ReO3-type CaF6Zr by DFT (r2SCAN) (remark: without LO-TO splitting) → highest optical phonon frequency at Γ 629 cm-1 [lab value: highest zone-centre phonon 637 cm⁻¹ (powder, 295 K, micro-Raman)]
F6LiTa in Fm-3m, cubic by DFT (PBEsol) → high-frequency relative permittivity 2.05, lowest Γ-point optical vibrational wavenumber 13 cm-1, highest zone-centre vibrational frequency including the LO shift 699 cm-1
AlGeLi in F-43m, cubic by DFT (r2SCAN) → highest-to-lowest directional ratio of lattice thermal conductivity κl at 300 K obtained by solving the BTE with r2SCAN force constants 1.00, 300 K lattice thermal conductivity (LTC) in the lowest-κ direction from r2SCAN Boltzmann transport calculations 18.07 W m-1 K-1, mean phonon Γ/ω at 300 K (r2SCAN BTE) 0.9 %, LTC in the direction of easiest heat flow at 300 K from the phonon Boltzmann equation at the r2SCAN level 18.07 W m-1 K-1, cutoff MFP giving half of the total lattice thermal conductivity at 300 K by the BTE with the r2SCAN meta-GGA 130.9 nm, isotopically pure average lattice thermal conductivity at 300 K (r2SCAN, BTE) 19.06 W m-1 K-1
Cs2SnF6 in P-3m1 by r2SCAN+rVV10 → mass density 4.96 g/cm³, energy relative to competing phases -73 meV per atom, atomisation energy per atom 4.22 eV per atom
Fe2VAl in Fm-3m by PBEsol, at 300 K with vibrations → vibrationally corrected PBEsol equilibrium volume at 300 K 11.31 Å³/atom
Cr3Ge in Pm-3n, cubic by DFT (r2SCAN) → mass density 7.43 g/cm³, energy relative to competing phases 37 meV per atom, atomisation energy per atom 3.56 eV per atom, density of states at the Fermi level 0.61 per eV per atom [lab value: density 7.68 g/cm³ (cubic)]
scheelite-type CaMoO4 in I41/a by DFT (r2SCAN) → conduction-band effective mass 3.02 m_0
AgZn3 in P63/mmc by DFT (r2SCAN) → formation enthalpy -0.03 eV per atom
I3PbRb in Cmcm, orthorhombic by r2SCAN+rVV10 → conduction-band effective mass 0.45 m_0
AgCu2S4Ta in P-42m, tetragonal by r2SCAN+rVV10 → magnetic moment 0.00 Bohr magnetons per atom
F6GeK2 in P-3m1, trigonal by DFT (r2SCAN) → formation enthalpy -3.00 eV per atom [lab value: formation enthalpy -2.998 eV/atom (298 K)]
Sr2BiI in R-3m by r2SCAN+rVV10 → mass density 5.27 g/cm³, energy relative to competing phases 14 meV per atom, atomisation energy per atom 3.44 eV per atom
trigonal F6GeRb2, gap: HSE06, wavelength: 589, thickness: 500 by an independent-particle absorption spectrum (r2SCAN, shifted to HSE06's gap) → computed optical absorption edge minus bandgap 0.33 eV, spread of the absorption onset energy E_onset between polarisations 0.23 eV
face-centered cubic Al by PBEsol, Reuss's bound at 300 K → Reuss lower bound on the bulk modulus at T = 300 K from GGA-PBEsol 75 GPa [lab value: bulk modulus 70 GPa (approximate)]
C2CeRu in Cmcm, orthorhombic by DFT (r2SCAN) → V/N 13.4 Å³/atom
AgCdP2Y in P3m1, trigonal, gap: HSE06, wavelength: 589, thickness: 500 by r2SCAN with independent particles and HSE06's gap, where absorption reaches 1 per μm (remark: by direct transitions alone, 0.29 eV above the indirect gap) → E(α = 1 μm⁻¹) 1.56 eV
KCu2TaSe4 in Ama2 by DFT (r2SCAN) → ε_elec from r2SCAN 5.57
LuNaO2 in R-3m, rhombohedral by DFT (r2SCAN) → mass density 7.31 g/cm³, energy relative to competing phases -141 meV per atom, atomisation energy per atom 5.83 eV per atom
Ba2BiCl in R-3m, gap: own, wavelength: 2000, thickness: 500 by r2SCAN+rVV10 with independent particles and r2SCAN+rVV10's gap, at long wavelengths → long-wavelength refractive index (IPA) 2.78, zero-frequency birefringence at the independent-particle level 0.030
HgNi in Pm-3m, cubic by DFT (r2SCAN) → λ × mean-squared phonon energy 35.5 meV², α²F-weighted log-average phonon energy from r2SCAN 8.1 meV
KSbSe2 in R-3m, rhombohedral by r2SCAN+rVV10 → mass density 4.59 g/cm³, energy relative to competing phases 26 meV per atom, atomisation energy per atom 3.07 eV per atom
Hf2PdH2 in I4/mmm by isotropic Eliashberg theory in PBEsol → Tc (isotropic Migdal–Eliashberg) 4.6 K
BiCs3F6 in Fm-3m, cubic by hybrid DFT (HSE06) → computed smallest valence-to-conduction band separation at the same k-point 6.06 eV
La2CCl in R-3m by DFT (r2SCAN) → V/N 23.7 Å³/atom [lab value: volume 23.54 Å³/atom (diffraction)]